Computed values

Cs₇SbTe₂ (P2₁/m) by r2SCAN+rVV10 -> mass density 4.05 g/cm^3, signed distance to the hull of all other phases (positive above) 16 meV per atom, cohesive energy 2.29 eV atom⁻¹
In3BiTe (P21/m) by r2SCAN+rVV10 -> B0 23 GPa
Ra₂P₂S₆ (P31m), no spin by r2SCAN+rVV10 -> mean atomic volume 25.5 A^3/atom
CsCuAl₂Te₄(100) slab (Ima2) by r2SCAN+rVV10 (remark: may be polar) -> γ_surf 0.43 J m-2
Li₂CdSnS₄ (C2) by r2SCAN+rVV10 -> magnetization M 0.00 μB per atom
NdTaO₄ (I222) by HSE06 hybrid DFT (remark: 4f levels left out) -> calculated energy gap 6.05 eV
Kurrol's salt (NaPO3) (P21/c) by r2SCAN meta-GGA -> mean atomic volume 12.8 A^3/atom; vs measured: volume 13.12 Å³/atom (diffraction)
Fr2HgO2 (I4/mmm) by HSE06 hybrid DFT -> calculated energy gap 3.13 eV
GaGe₂Bi(112) slab (I4̄2d) by r2SCAN+rVV10 -> γ_surf 0.68 J m-2
BaYPd₄Ge₂Si₂(001) slab (P4/mmm) by r2SCAN meta-GGA -> γ_surf 0.80 J m-2
HoWO₄Br (P1̄) by r2SCAN meta-GGA -> formation energy from the elements -2.76 eV atom⁻¹
TiNb₆Se₁₃ (P2₁/m) by r2SCAN+rVV10 -> mean atomic volume 21.6 A^3/atom
Ba4Fe3Cr(SO4)8 (P-1) by r2SCAN+U -> B0 40 GPa
Cd₂Zn₃Se₃S₂ (Cmc2₁) by HSE06 hybrid DFT -> calculated energy gap 2.26 eV
Zr(TeO₃)₂ (P2₁) by r2SCAN meta-GGA -> magnetization M 0.00 μB per atom
Ta₆In₃C₄ (P6̄m2) by r2SCAN meta-GGA -> G 117 GPa, Young's modulus 293 GPa